First-principles data

Crystal; Symmetry; System; Method; Result; measured
ordered W0.75Mo0.25Se1.5Te0.5; No. 44; neutral Mo-on-W antisite (next to 6 Se), 24-atom cell; HSE06; "calculated max. energy gap near EF 1.065 eV; calculated energy gap between occupied and unoccupied states 1.065 eV"; -
CrSbSe3; Pnma; -; revPBE0; "calculated max. energy gap near EF 1.958 eV; calculated energy gap between occupied and unoccupied states 1.958 eV; maximum site-projected spin moment 3.159 μB"; band gap 0.7 eV (polycrystal, resistivity against temperature)